Computed values

Formula, Symmetry, System, Theory, Remark, Calculated lowest direct band-gap energy E_dir [eV], measured
3C-SiC, F-43m, -, HSE06@PBE, -, 5.769, "smallest direct gap = 6.0 eV (cubic, 300 K)"
Na2CdSnS4, I-42m, "(001) surface, 13.1 Å film", DFT-PBE, -, 0.735, -
GaAlAs2 (gallium aluminum arsenide), "P3m1, trigonal", "(11-20) surface, 8.0 Å thick", DFT-r2SCAN, -, 2.068, -
cubic Cs3AlF6, Fm-3m, "(110) surface, 13.0 Å film", DFT-PBEsol, -, 5.165, -
Ba2CaMoO6 (barium calcium molybdenum oxide), "Fm-3m, cubic", "(110) surface, 6.0 Å thick", DFT-PBE, -, 2.530, -
gallium antimonide (110), -, 8.8 Å thick, PBE+rVV10L, -, 0.823, bulk GaSb (F-43m): band gap = 0.67 eV
RuSeTe, Pmn21, "(100) surface, 7.9 Å film", DFT-HSE06, "doubtful: the step to a band edge, which was taken from another method's bands, may not hold here", 0.670, -
Bi2Sb2Se3Te3 (010), "Cm, monoclinic", 8.4 Å thick, WC, -, 1.135, -
Y2Si3N4O3 (100), "P-421m, tetragonal", 11.4 Å thick, PBE0@PBE, -, 3.647, -
β-indium monoselenide, "P63/mmc, hexagonal", "2D sheet, 1 monolayer", WC, -, 1.708, "InSe (P63/mmc): band gap = 1.34 eV (as the energy of the lowest free exciton, at 17 K, by optical absorption, on a single crystal)"
t-hafnium oxide, -, -, AM05, -, 4.686, HfO2 (phase not stated): smallest direct gap = 5.9 eV
SnGeSSe, R3m, -, HSE06@PBE, -, 0.462, -
silica (110), "I-4, tetragonal", 6.3 Å thick, HSE06@PBE, -, 5.347, "bulk SiO2 (P42/mnm): optical gap = 8.75 eV (single crystal, 290 K, optical absorption threshold)"
Al3PAsSb (010), "Imm2, orthorhombic", 6.2 Å thick, DFT-HSE06, -, 0.880, -
MgZnSe2 (magnesium zinc selenide), "P63mc, hexagonal", "(10-10) surface, 7.2 Å thick", HSE06@PBE, -, 2.795, -
zinc-blende AlP, F-43m, "(110) surface, 5.8 Å film", DFT-r2SCAN, -, 0.834, bulk AlP (F-43m): smallest direct gap = 3.55 eV (300 K)